Benchmark for ZrTe2 (P-3m1)

### Density
| source | value | notes |
|---|---|---|
| PBE+D3(BJ) | 6.762 g/cm³ | calculated |
| vdW-DF3-opt2 | 6.49 g/cm³ | calculated |
| vdW-DF-cx | 6.65 g/cm³ | calculated |
| DFT (PBEsol) | 6.728 g/cm³ | calculated |
| lab | 6.38 g/cm³ | - |

### Lattice constant c
| source | value | notes |
|---|---|---|
| PBE+D3(BJ) | 6.54 Å | calculated |
| DFT (PBEsol) | 6.584 Å | calculated |
| lab | 6.63 Å | octahedral, metal-rich sample |
| lab | 6.625 Å | X-ray diffraction |
| lab | 6.66 Å | CdI2 type |

### Lattice constant a
| source | value | notes |
|---|---|---|
| DFT (PBEsol) | 3.872 Å | calculated |
| PBE+D3(BJ) | 3.875 Å | calculated |
| lab | 3.952 Å | CdI2 type |
| lab | 3.95 Å | octahedral coordination |
| lab | 3.946 Å | single crystal, single-crystal X-ray diffraction |
| lab | 3.945 Å | - |